Calculations on Ti5N4 (I4/m) with DFT-r2SCAN (remark: the magnetic order is undecided) yield a largest local moment of 0.15 μB, a μ_0M_s of 0.00 T, a magnitude of the spin polarization at the Fermi level of 0.00 % and an energy of the lowest non-ferromagnetic order relative to the ferromagnetic state of -3 meV per magnetic atom.
With DFT-r2SCAN, we obtain for PrRh3B (Pm-3m) (remark: 4f moments left out; the magnetic order is undecided) a largest local moment of 0.22 μB, a μ_0M_s of 0.09 T, a magnitude of the spin polarization at the Fermi level of 20 % and an energy of the lowest non-ferromagnetic order relative to the ferromagnetic state of 3 meV per magnetic atom.
Calculations on SrRhO3 (Pnma) with DFT-r2SCAN yield a largest local moment of 0.50 μB, a μ_0M_s of 0.19 T, a magnitude of the spin polarization at the Fermi level of 100 % and an energy of the lowest non-ferromagnetic order relative to the ferromagnetic state of 27 meV per magnetic atom.
Calculations on Cr2Ba3S6 (R-3c) with DFT-r2SCAN yield a largest local moment of 2.78 μB, a μ_0M_s of 0.00 T and an energy of the lowest non-ferromagnetic order relative to the ferromagnetic state of -23 meV per magnetic atom.
Calculations on Ta2NbSe2S4 (Cm) with r2SCAN+rVV10 yield a largest local moment of 0.53 μB, a μ_0M_s of 0.00 T, a magnitude of the spin polarization at the Fermi level of 0.00 % and an energy of the lowest non-ferromagnetic order relative to the ferromagnetic state of -15 meV per magnetic atom.
With r2SCAN+U, we obtain for FeSbO4 (Cmmm) a largest local moment of 4.03 μB, a μ_0M_s of 0.00 T and an energy of the lowest non-ferromagnetic order relative to the ferromagnetic state of -30 meV per magnetic atom.
With DFT-r2SCAN, we obtain for LaCaN4 (I41/amd) (remark: the magnetic order is undecided) a largest local moment of 0.11 μB, a μ_0M_s of 0.00 T, a magnitude of the spin polarization at the Fermi level of 0.00 % and an energy of the lowest non-ferromagnetic order relative to the ferromagnetic state of -3 meV per magnetic atom.
With r2SCAN+U, we obtain for CuAs2O6 (C2/m) a largest local moment of 0.78 μB, a μ_0M_s of 0.00 T and an energy of the lowest non-ferromagnetic order relative to the ferromagnetic state of -7 meV per magnetic atom.
Calculations on VPt3 (Pm-3m) with DFT-r2SCAN yield a largest local moment of 1.69 μB, a μ_0M_s of 0.27 T, a magnitude of the spin polarization at the Fermi level of 62 % and an energy of the lowest non-ferromagnetic order relative to the ferromagnetic state of 41 meV per magnetic atom. Experiment gives it a saturation moment per atom of 0.025 μB (4.2 K, high-field magnetization to 150 kOe). Experiment gives VPt3 (phase not stated) an ordered moment of 1 μB (for V, 1.7 K, atomically ordered).
With DFT-r2SCAN, we obtain for IrRu3O8 (Immm) a largest local moment of 0.66 μB, a μ_0M_s of 0.05 T, a magnitude of the spin polarization at the Fermi level of 6 % and an energy of the lowest non-ferromagnetic order relative to the ferromagnetic state of -11 meV per magnetic atom.
With r2SCAN+U, we obtain for fresnoite-type VBa2Si2O8 (remark: the magnetic order is undecided) a largest local moment of 0.72 μB, a μ_0M_s of 0.00 T and an energy of the lowest non-ferromagnetic order relative to the ferromagnetic state of 0.0 meV per magnetic atom.
Calculations on Mn2VO5 (Pnma) with r2SCAN+U yield a largest local moment of 4.17 μB, a μ_0M_s of 0.47 T and an energy of the lowest non-ferromagnetic order relative to the ferromagnetic state of -6.4 meV per magnetic atom.